{"formula": "L21 InAg₂La", "xc": "r²SCAN", "formation energy per atom [eV atom⁻¹]": -0.4}
{"formula": "In₃Mg₂Li", "sg": "Pmma", "xc": "GGA-PBEsol", "net magnetic moment μ [μ_B/atom]": 0.0}
{"formula": "IrTa", "sg": "P4/mmm", "xc": "GGA-PBE", "mean atomic volume [A^3/atom]": 16, "lab value": "IrTa (Pmma): volume = 15.47 Å³/atom (diffraction)"}
{"formula": "TaBa₂SbO₆", "sg": "R3", "xc": "HSE", "net magnetic moment μ [μ_B/atom]": 0.0}